Simulation summary

Calculations on MnO (manganese oxide) in No. 186 with DFT (PBEsol) yield a net magnetic moment μ of 2.50 μ_B/atom.

Calculations on As2SO2 in P1 with SCAN yield a computed bandgap energy of 2.85 eV.

Calculations on LuCuO$_{3}$ (lutetium copper oxide) in No. 221 with TPSS yield an electronic density of states near the Fermi level (within about 0.2 eV) of 0.201 states/eV per atom.

With vdW-DF-cx, we obtain for Sr$_{2}$RuS$_{4}$ (strontium ruthenium sulfide) in No. 139 (at p = 2 GPa) an electronic density of states near the Fermi level (within about 0.2 eV) of 0.669 states/eV per atom.

With r2SCAN+rVV10, we obtain for Ca2IrAlO6 in C2/m a net magnetic moment μ of 0.20 μ_B/atom.

With hybrid DFT (HSE06), we obtain for SrCaNi4F12 in C2/m a net magnetic moment μ of 0.44 μ_B/atom.

With MACE-MPA-0 (machine-learned potential), we obtain for In$_{6}$AlGaAs$_{8}$ (indium aluminum gallium arsenide) in No. 38 a bulk elastic modulus of 56 GPa.

Calculations on Ba3Mg6Pt3Ag2Au in Fmm2 (+3% biaxial strain in the (010) plane, other dimensions held) with HSE12s (remark: doubtful: the average over energy may be far from the value at the Fermi level itself, and can even change the other way) yield an electronic density of states near the Fermi level (within about 0.4 eV) of 0.392 states/eV per atom.

Calculations on Sc5Pt4Li in P4/mmm (-0.8% biaxial strain in the (001) plane) with DFT (r2SCAN) yield a perpendicular strain ε$_{⊥}$ along the (001) normal of 0.618 %.

With DFT (r2SCAN), we obtain for Bi1 Lu2 N1 in No. 129 (at p = 8 GPa) a lattice constant a of 4.334 Å, a c of 8.542 Å, a mass per unit volume of 11.86 g/cm^3, a nearest-neighbor distance averaged over all atoms of 2.397 Å, a smallest first-neighbour distance of nitrogen of 2.130 Å and a d$_{max}$ from N to its first coordination shell of 2.261 Å.

Calculations on NiCo6Ge in P-6m2 with vdW-DF2 yield an electronic density of states near the Fermi level (within about 0.2 eV) of 1.304 states/eV per atom, a spin polarisation of the electronic states near the Fermi level of -71.89 % and a maximum local spin moment of 1.506 μ_B.

Calculations on C10H6F6N2O2 in P-1 (at 2 GPa) with r2SCAN+D4 yield a V/N of 8.9 Å³ per atom. In experiments on C10H6F6N2O2 (P-1) at ambient pressure, the volume is 10.64 Å³/atom (294 K, diffraction).

Calculations on Al1 As6 Ga6 Sb1 in No. 160 (+3% (11$\bar{2}$0) biaxial strain) with DFT (r2SCAN) yield a V/N of 24.7 Å³ per atom.

With vdW-DF3-opt2, we obtain for K$_{4}$CdAs$_{2}$ (potassium cadmium arsenide) in No. 166 a m$_{e}$* of 0.22 m₀.

With HSEsol, we obtain for Ba8 Ge1 P8 Sn3 in No. 1 ((001) biaxial strain, ε$_{∥}$ = -2.4%, ε$_{⊥}$ = 0) a computed E$_{g}$^dir of 0.795 eV.

With hybrid DFT (HSE06), we obtain for Nb$_{3}$RuMo$_{4}$ intermetallic in No. 123 a bulk elastic modulus of 251 GPa.

Calculations on Mg$_{2}$RuCu intermetallic in No. 123 (+2% (110) biaxial strain) with PET-OMat-S (machine-learned potential) yield a V/N of 15.5 Å³ per atom.

Calculations on O2 Si1 in No. 230 (-0.75% (111) biaxial strain) with DFT (r2SCAN) yield a ΔE vs. the undeformed cell of 0.630 meV atom⁻¹ and an average in-plane stress (tensile positive) of -0.735 GPa.

With DFT (PBEsol), we obtain for CdAuSb (cadmium gold antimonide) in No. 186 a bulk elastic modulus of 77 GPa.

Calculations on Mn$_{4}$Pt$_{4}$Ni intermetallic in No. 139 with SevenNet-0 (machine-learned potential) (remark: not the ground state) yield a formation energy per atom of -0.16 eV/atom.

With LAK, we obtain for Zr$_{3}$AlC (zirconium aluminum carbide) in No. 221 (+1% (001) biaxial strain) an electronic density of states near the Fermi level (within about 0.2 eV) of 0.423 states/eV per atom.

With DFT (PBEsol), we obtain for CuAl intermetallic in No. 166 a formation energy per atom of -0.12 eV/atom. Experimentally, CuAl (C2/m) has a formation enthalpy of -9.8 kcal/mol (298 K).

With HSE06+D3, we obtain for PN9 in R-3 a m$_{e}$* of 1.70 m₀.

Calculations on As1 Ga4 N1 P2 in No. 8 (uniaxial [001] strain of +3%) with DFT (r2SCAN) yield a d$_{max}$ from N to its first coordination shell of 2.139 Å and a ⟨ε$_{⊥}$⟩ of -0.664 %.